DFT results

Q: What does CHGNet 0.3.0 (machine-learned potential) give for Ba3Ti2PbO9 [#38] (P = 4 GPa)?
A: The V/N is 14 Å^3/atom.

Q: What does DFT-PBEsol give for γ-CuBr [F-43m]?
A: The V/N is 22 Å^3/atom.
Experiment gives CuBr (F-43m) a volume of 23.09 Å³/atom (diffraction).

Q: What does PET-OMAD-S (machine-learned potential) give for delafossite copper indium oxide [#166]?
A: The V/N is 14 Å^3/atom.
Experiment gives it a volume of 13.60 Å³/atom (diffraction).

Q: What does PET-OMat-S (machine-learned potential) give for CaMgTa2N4 [#119]?
A: The V/N is 11 Å^3/atom.

Task: estimate the PET-OMAD-S (machine-learned potential) result for hexagonal La2O3 [P-3m1] (at 3 GPa) (remark: doubtful: it relaxed to a cell whose proportions differ from the given one's by over 8%).
Answer: V/N 15 Å^3/atom
In the lab, La2O3 (Ia-3) at ambient pressure shows a volume of 18.62 Å³/atom (diffraction).

Task: estimate the SevenNet-0+D3(BJ) (machine-learned potential) result for gallium(II) sulfide (GaS) [#186].
Answer: V/N 22 Å^3/atom
In experiments on GaS (P63/mmc), the volume is 21.57 Å³/atom (diffraction).

Task: estimate the PBE+D3(BJ) result for ScNbSe4 [#187].
Answer: V/N 22 Å^3/atom

Q: What does Tersoff (force field) give for ordered Ge0.3Si0.7 [#160] (under biaxial strain of +2% in the (0001) plane)?
A: The V/N is 21 Å^3/atom.

Task: estimate the DFT (LDA) result for Li2O3 [#224].
Answer: V/N 8 Å^3/atom

Task: estimate the DFT (LDA) result for Sn2Ge2SeS [#99].
Answer: V/N 21 Å^3/atom

Task: estimate the EAM (force field) result for Co2Cu3 [#166] (under biaxial strain of +1.5% in the (0001) plane).
Answer: V/N 12 Å^3/atom

Task: estimate the PET-OMat-S (machine-learned potential) result for silicon dioxide (SiO2) [#180].
Answer: V/N 14 Å^3/atom
Measurements on it find a volume of 13.23 Å³/atom (diffraction).

Q: What does DFT-PBEsol give for Rb2PdF6 [#225] (under biaxial strain of -2% in the (001) plane)?
A: The V/N is 17 Å^3/atom.
In the lab, unstrained Rb2PdF6 (Fm-3m) shows a volume of 17.48 Å³/atom (diffraction).

Task: estimate the DFT-PBEsol result for ordered Ge1.5Sn1.5N4 [#146].
Answer: V/N 13 Å^3/atom

Task: estimate the PBE+D3(BJ) result for Ga8Te2Se3S3 [P3m1].
Answer: V/N 25 Å^3/atom

Q: What does PW91 give for silver bismuth disulfide (AgBiS2) [#166]?
A: The V/N is 23 Å^3/atom.
Measurements on AgBiS2 (P-3m1) find a volume of 22.79 Å³/atom (diffraction).

Q: What does PET-MAD-S 1.6+D3(BJ) (machine-learned potential) give for lead(IV) sulfide (PbS2) [#137]?
A: The V/N is 26 Å^3/atom.

Task: estimate the DFT-PBEsol result for CoNi2CuAl4 [#47].
Answer: V/N 12 Å^3/atom

Task: estimate the MACE-MPA-0 (machine-learned potential) result for Cu2InAlO4 [P-3m1].
Answer: V/N 12 Å^3/atom

Task: estimate the DFT (LDA) result for Li2InMg [#225] (P = 2 GPa).
Answer: V/N 17 Å^3/atom

Task: estimate the DFT-PBEsol result for PdAu4 [#12] (under biaxial strain of -1.5% in the (010) plane).
Answer: V/N 16 Å^3/atom

Q: What does DFT-PBEsol give for M'-yttrium tantalate [#13]?
A: The V/N is 12 Å^3/atom.
In the lab, it shows a volume of 12.21 Å³/atom (diffraction).

Q: What does DFT-PBE give for InVC2 [#156] (P3m1 chemical order, 20% hetero-pairs)?
A: The V/N is 14 Å^3/atom.

Q: What does DFT (LDA) give for GeSb2S2Te2 [Cm] (at 0.5 GPa)?
A: The V/N is 27 Å^3/atom.

Q: What does optB88-vdW give for LiYF2I2 [#160]?
A: The V/N is 26 Å^3/atom.

Q: What does optB88-vdW give for SrZn2Ge2 [#139]?
A: The V/N is 22 Å^3/atom.

Q: What does rVV10 give for Sr2TiRuO6 [#123]?
A: The V/N is 12 Å^3/atom.

Task: estimate the PBE+D3(BJ) result for TiPtS4 [#10].
Answer: V/N 18 Å^3/atom

Task: estimate the PET-OMat-S (machine-learned potential) result for Pt3NiGe2Si2 [#6] (under biaxial strain of +1% in the (100) plane).
Answer: V/N 16 Å^3/atom

Task: estimate the MACE-MPA-0 (machine-learned potential) result for scandium aluminate (ScAlO3) [#161].
Answer: V/N 10 Å^3/atom
Experiment gives ScAlO3 (Pnma) a volume of 9.30 Å³/atom (diffraction).

Task: estimate the DFT-PBEsol result for barium acetylide (BaC2) [#191].
Answer: V/N 12 Å^3/atom

Q: What does SevenNet-0 (machine-learned potential) give for RuNiGe2 [P21] (-1.5% biaxial strain in the (010) plane)?
A: The V/N is 14 Å^3/atom.